Computed values

According to DFT (r2SCAN), CeCu2Si2 [I4/mmm] has a lattice constant a of 4.067 Å, a lattice constant c of 9.750 Å, a density of 6.660 g/cm³, a mean distance to the nearest neighbour of 2.523 Å and a shortest distance between two atoms of 2.364 Å. Measurements on it find a = 4.092, c = 9.91 Å (198 K, diffraction).